Calculated properties

GeSi5N8 (R-3m), -1% biaxial strain in the (0001) plane | GGA-PBEsol | lattice constant a: 5.473 Å | c lattice constant: 13.64 Å | volumetric mass density: 4.577 g/cm3 | avg. NN distance r_NN: 1.806 Å | distance from nitrogen to the closest atom in its first coordination shell: 1.764 Å | distance from N to its farthest first-shell neighbor: 1.943 Å
strontium titanate (P4mm, tetragonal), +1.6% isotropic strain within the (001) plane | GGA-PBEsol | lowest zone-center optical phonon frequency (negative if imaginary): -168.4 1/cm
Cu3Au-type Pt3Ti | MACE-MPA-0 (machine-learned potential) | V/N: 15.3 A^3/atom; vs experiment: volume 14.80 Å³/atom (diffraction)
ZrTiVN3 (P3m1) | GGA-PBE | DOS near E_F (about ±0.2 eV): 0.520 states/eV per atom
GaIn2Se3 (Immm, orthorhombic) | r2SCAN meta-GGA | V/N: 24.0 A^3/atom
ScAgSSe (Cc, monoclinic) | GGA-PBEsol | V/N: 24.8 A^3/atom
1T-ferrous chloride (P-3m1, trigonal) | PET-OMat-S (machine-learned potential) (remark: doubtful: it includes the strain energy of another functional's geometry) | formation energy from the elements: -0.88 eV atom⁻¹; vs experiment: FeCl2 (lawrencite, R-3m): formation enthalpy -341.8 kJ/mol (298 K)
thallium arsenic selenide (R3m, rhombohedral) | LDA (VWN) | calculated E_g: 0.28 eV; vs experiment: band gap 1.3 eV
TiNbTaSi6 (P2, monoclinic) | PET-OMat-S (machine-learned potential) | V/N: 14.6 A^3/atom
zinc-blende mercury selenide (F-43m, cubic) | DFT-LDA | modulus of rigidity (Hill average): 14.81 GPa | VRH Young's modulus: 40.94 GPa | elastic stiffness constant C11: 68.07 GPa | elastic stiffness constant C12: 52.74 GPa | elastic stiffness constant C44: 22.97 GPa | isotropic Poisson ratio (VRH): 0.382; vs experiment: shear modulus 14.8 GPa (isotropic average of measured elastic constants), C11 69 GPa (0 K, 10 MHz ultrasonic pulse-echo), C12 44 GPa (cubic), C44 23.07 GPa (0 K, 10 MHz ultrasonic pulse-echo), Poisson's ratio 0.361 (isotropic average of measured elastic constants)
TiFe3O6 (R3) | r2SCAN meta-GGA | DOS near E_F (about ±0.2 eV): 0.355 states/eV per atom | spin polarization near the Fermi level: -30.44 % | largest local spin magnetic moment μ_spin: 3.938 μB
Ga6SbPSe4 (C2/m, monoclinic), using the Ga6SbPTe4 cell parameters | PBE+D3(BJ) | DOS near E_F (about ±0.4 eV): 0.359 states/eV per atom
Hf2SrPbO6 (P4/mmm, tetragonal) | GGA-PBE | calculated lowest direct band-gap energy E_dir: 3.314 eV
SiBr3 (C2/m) | rev-vdW-DF2 | lowest zone-center optical phonon frequency (negative if imaginary): 22.86 1/cm
Rb2Li2AsBr (R3m) | PET-MAD-S 1.6 (machine-learned potential) (remark: without LO-TO splitting) | highest optical phonon frequency at Γ: 364 1/cm
ZrAl6SrO12 (C2, monoclinic), -3% (100) biaxial strain, out-of-plane dimension fixed | r2SCAN meta-GGA | calculated lowest direct band-gap energy E_dir: 4.197 eV
WSnTiSe6 (Cm, monoclinic) | PBE+rVV10L | DOS near E_F (about ±0.2 eV): 0.419 states/eV per atom
Hf3S4Se2, 2D slab, uniaxially strained in-plane by +0.5%, normal to a shortest lattice vector | GLLB-SC | calculated lowest direct band-gap energy E_dir: 2.056 eV
Zn3SnO4 (C2/m, monoclinic) | DFT-LDA | mean distance d_avg of the 6 nearest atoms from the Sn site: 2.452 Å
BaPd2PAs (P4/mmm), +3% biaxial strain in the (001) plane, other dimensions held | DFT-LDA (remark: doubtful) | DOS near E_F (about ±0.2 eV): 0.335 states/eV per atom
GeWTe3, 2D slab, using the GeCrTe3 cell parameters | HSEsol (remark: doubtful: the step to a band edge, which was taken from another method's bands, may not hold here) | ionization potential: 4.63 eV
Pt2Co2SiPd3 (Pm, monoclinic) | PET-OMat-S (machine-learned potential) | V/N: 14.0 A^3/atom
WZrLi2O6 (P4/m, tetragonal) | MACE-MPA-0 (machine-learned potential) | V/N: 12.2 A^3/atom
ZrTiO4 (P-4m2, tetragonal) | GW (G₀W₀@PBE) | calculated E_g: 3.86 eV; vs experiment: ZrTiO4 (alloy, Pbcn): band gap 3.65 eV (diffuse reflectance at room temperature)